Computed values

1. orthorhombic ordered GaP$_{0.25}$As$_{0.5}$Sb$_{0.25}$ (Amm2): PET-OMat-S (machine-learned potential) volume 25 Å³/atom
2. diarsenic triselenide (As$_2$Se$_3$), ultrathin sheet, +1.2% in-plane uniaxial strain perpendicular to the shortest lattice vector: PBE ionisation energy 5.2 eV
3. W7Mo (C2/m), +2.4% biaxial strain in the (001) plane: r2SCAN density of states within about 0.2 eV of the Fermi energy 0.442 states/eV per atom, avg. in-plane stress (+ = tension) 12.07 GPa
4. 8H-carborundum, (10-10) biaxial strain, ε$_∥$ = +3%, ε$_⊥$ = 0: PBEsol electron effective mass 0.38 mₑ; vs lab value: unstrained SiC (phase not stated): electron mass = 0.6 m_e (mean value)
5. cubic ordered In$_{0.75}$Ga$_{0.25}$P (P-43m): SevenNet-0 (machine-learned potential) frequency of the lowest Γ-point optical mode (negative values denote imaginary frequencies) 71.82 cm^-1
6. orthorhombic MoW$_2$NbSi$_8$ (Cmmm), +3% isotropic strain within the (100) plane: PBEsol ΔE vs. the undeformed cell 38.40 meV/atom, avg. in-plane stress (+ = tension) 14.22 GPa
7. hexagonal delafossite CuScO$_2$, -2.4% isotropic strain within the (10-10) plane: rigid-ion Morse (force field) volume 12 Å³/atom; vs lab value: unstrained CuScO2 (P63/mmc): volume = 12.79 Å³/atom (300 K, diffraction)
8. Ni2Cu3 (I4/mmm): PET-OMAD-S (machine-learned potential) volume 11 Å³/atom
9. ferroelectric LiNbO3 (R3c): HSE06@PBE theoretical energy gap 5.5 eV; vs lab value: band gap = 4.0 eV (approximate)
10. ZnK4P2 (R-3m), (0001)-plane biaxial strain: +1%: PBE ΔE vs. the undeformed cell 0.374 meV/atom, avg. in-plane stress (+ = tension) 0.376 GPa
11. orthorhombic Co$_2$VTi (Pmm2): PBE formation energy per atom -0.2 eV/atom
12. tetragonal Cu$_5$Ag$_2$Mn$_3$ (P4/mmm): MACE-MPA-0 (machine-learned potential) shear modulus (VRH average) 30.98 GPa, Hill-averaged Young's modulus 84.52 GPa, single-crystal elastic constant C11 142.6 GPa, single-crystal elastic constant C12 62.69 GPa, single-crystal elastic constant C13 107.8 GPa, single-crystal elastic constant C33 124.3 GPa